Sc5Al3N8 [Immm] | r2SCAN | hole mass (harmonic mean over directions): 0.399 m_e
AuCu3 [Pmm2] | PBEsol | volume: 12.9 Å³/atom [experimental value: AuCu3 (Pm-3m): volume = 13.08 Å³/atom (diffraction)]